1. Ba4BrIN2 (R-3m): r2SCANh theoretical smallest direct gap 1.902 eV
2. Ba2O2Sb2Te3 (C2/m): DFT-PBEsol (remark: doubtful) static dielectric constant κ 54
3. Ga2GeHf8Si (P422): TPSS (remark: doubtful: it includes the strain energy of another functional's geometry) mixing enthalpy with respect to I422 Hf4GaSi and I422 Hf4GaGe -1.383 meV per atom
4. GeI6RbSb (P312): r2SCAN+SOC me* 0.77 m₀
5. Pb3S2Se2Sn (R-3m): DFT-r2SCAN (remark: doubtful) me* 0.14 m₀
6. Au2CdZr3 (P4/mmm): PET-OMat-S (machine-learned potential) volume 21 A^3/atom
7. AsO (P-1): DFT (LDA) volume 14 A^3/atom
8. K2LaO6Ru (Fm-3m): SG4 theoretical band gap 0.0 eV
9. Ga2Se2Zn (R-3m): DFT-r2SCAN lowest optical phonon frequency at Γ (imaginary shown as negative) 15.47 cm^-1, ⟨ε∞⟩ 8.041, long-wavelength refractive index n∞ averaged over polarisation directions 2.836
10. Ga2Mg (P6/mmm): DFT-r2SCAN theoretical density 5.011 g cm⁻³, average nearest-neighbor distance 2.737 Å, length of lattice vector a 4.492 Å, lattice parameter c 3.105 Å, average distance from the Ga site to its 3 nearest neighbors 2.594 Å
11. HfPtRh (P63/mmc): DFT-r2SCAN theoretical density 16.21 g cm⁻³, average nearest-neighbor distance 2.659 Å, length of lattice vector a 4.526 Å, lattice parameter c 5.502 Å, average distance from the Hf site to its 11 nearest neighbors 2.824 Å
12. Ag2GeMgSSe3 (Cm): BLYP formation enthalpy -0.5 eV atom⁻¹
13. Hg2PbSSe2 (P3m1): DFT-PBEsol formation enthalpy -0.2 eV atom⁻¹
14. C40 CrSi2, -1% biaxial strain in the (0001) plane: PET-MAD-S 1.6 (machine-learned potential) (remark: without LO-TO splitting) top zone-centre optical mode 473 cm^-1; vs lab value: CrSi2 (P6222): highest zone-centre phonon = 456 cm⁻¹ (the highest Raman-active mode, at 295 K, by Raman spectroscopy, on a single crystal)
15. Ca6SSe3Te2 (C2/m): DFT-PBEsol formation enthalpy -1.9 eV atom⁻¹
16. Bi4La3Y (Cmmm), +2.25% shear strain between [100] and [001]: DFT-PBEsol lowest optical phonon frequency at Γ (imaginary shown as negative) 45.48 cm^-1
17. Ni2In3 (P-3m1), +0.8% uniaxial strain along [11-20]: r2SCAN+rVV10 DOS near EF (about ±0.2 eV) 0.312 states/eV per atom, elastic strain energy 0.464 meV per atom, uniaxial normal stress (compression negative) 1.027 GPa
18. NaLiZnSeS (Cm): DFT-PBEsol theoretical density 3.567 g cm⁻³, average nearest-neighbor distance 2.473 Å, length of lattice vector a 15.42 Å, b lattice parameter 4.011 Å, lattice parameter c 6.952 Å, conventional unit cell angle β 116.7 deg
19. IrMoTiW (F-43m): TPSS DOS near EF (about ±0.2 eV) 0.759 states/eV per atom, Fermi velocity averaged over the Fermi surface 3.557 10⁵ m/s
20. Mo5Ta4 (P-3m1): DFT-PBEsol DOS near EF (about ±0.2 eV) 0.547 states/eV per atom
21. PbSSeSn (P2/m): MACE-MPA-0 (machine-learned potential) volume 28 A^3/atom
22. Au4BiCd2Sb2Sn3 (I-42m): r2SCAN+SOC formation enthalpy -0.1 eV atom⁻¹
23. FeMn2Pb (F-43m): r2SCAN+rVV10 (remark: not the ground state) formation enthalpy 0.3 eV atom⁻¹
24. HgPSb (Cm): rVV10 (remark: doubtful: it relaxed to a cell whose proportions differ from the given one's by over 8%) DOS near EF (about ±0.2 eV) 0.131 states/eV per atom, Hill shear modulus 9.54 GPa, VRH Young's modulus 24.88 GPa, elastic stiffness c11 60.01 GPa, elastic stiffness c12 23.10 GPa, elastic stiffness c13 15.80 GPa
25. GaLiS2 (I-42d): HSE06+BSE BSE refractive index at 589 nm 2.369
26. ordered Mg0.5Hg0.5S (R-3m): DFT (LDA) (remark: without LO-TO splitting) top zone-centre optical mode 390 cm^-1
27. EuB2 (I4/mmm), on the lattice of EuC2: DFT-HSE06 theoretical band gap 0.0 eV
28. Pt3Zn5 (Cmmm): DFT-HSE06 theoretical band gap 0.0 eV
29. Ge7Si4Sn (P3m1): DFT-PBEsol elastic stiffness c44 38.12 GPa, Hill-averaged Poisson ratio 0.240, theoretical Vickers hardness (Hv, empirical model) 6.792 GPa, longitudinal acoustic velocity (polycrystalline average) 5.400 km/s, polycrystalline transverse sound velocity 3.156 km/s, elastic Debye temperature θD 368.2 K
30. Ag2CdGa2S8Zn3 (P1): mBEEF (remark: doubtful: it includes the strain energy of another functional's geometry) formation enthalpy -0.7 eV atom⁻¹
31. BAl2N3 (Cc): LMBJ theoretical smallest direct gap 4.851 eV
32. As2In6P3Sb (P-4m2): DFT-PBEsol (remark: without LO-TO splitting) top zone-centre optical mode 306 cm^-1